compound & space group & case & measured & method & remark & volume [Å³ per atom] \\
\hline
FeCoPt & #44 & +2% uniaxial strain along [010] & - & CHGNet 0.3.0 (machine-learned potential) & doubtful: it relaxed to a cell whose proportions differ from the given one's by over 8% & 12.9 \\
K$_2$WAgCl$_6$ & #225 & - & - & DFT (PBEsol) & - & 25.3 \\
B1 AgF & - & - & volume = 14.89 Å³/atom (diffraction) & DFT (PBE) & - & 15.8 \\
In6GaAlN8 & Pm & -0.5% biaxial strain in the (001) plane & - & SevenNet-l3i5+D3(BJ) (machine-learned potential) & - & 14.5 \\
Zn5S4Te & R-3m & - & - & DFT (PBEsol) & - & 17.1 \\
Cs2BaSnI6 & P4/m & - & - & PET-MAD-S 1.6 (machine-learned potential) & - & 51.7 \\
2H-WSe$_2$ & #194 & - & volume = 20.15 Å³/atom (diffraction) & DFT-LDA & - & 19.5 \\
W$_3$MoO$_{12}$ & #123 & at 3 GPa & - & DFT-LDA & - & 13.4 \\
rhombohedral Bi2Se3 & R-3m & - & volume = 28.38 Å³/atom (diffraction) & optB88-vdW & - & 29.5 \\
w-BN & P63mc & +3% biaxial strain in the (0001) plane & unstrained BN (F-43m): volume = 5.91 Å³/atom (diffraction) & PET-MAD-S 1.6 (machine-learned potential) & - & 6.2 \\
TiTa$_2$Nb$_3$N$_6$ & #156 & -0.8% biaxial strain in the (0001) plane & - & PET-MAD-S 1.6 (machine-learned potential) & - & 10.5 \\
CsMgF$_3$ & #221 & - & - & DFT (r2SCAN) & - & 14.8 \\
BaSrMnWO6 & F-43m, #216 & at 16 GPa & - & DFT (PBEsol) & - & 11.2 \\
anatase TiO$_2$ & - & -1.5% biaxial strain in the (001) plane & unstrained TiO2 (I41/amd): volume = 11.35 Å³/atom (298 K, diffraction) & rigid-ion Morse (force field) & - & 11.3 \\
Pd$_6$Ge$_2$Si & #189 & +3.6% biaxial strain in the (0001) plane & - & PET-MAD-S 1.6 (machine-learned potential) & - & 14.7 \\
4H-SiC & - & at 7.5 GPa & SiC (R3m) at ambient pressure: volume = 10.33 Å³/atom (diffraction) & GFN1-xTB (tight binding) & - & 10.9 \\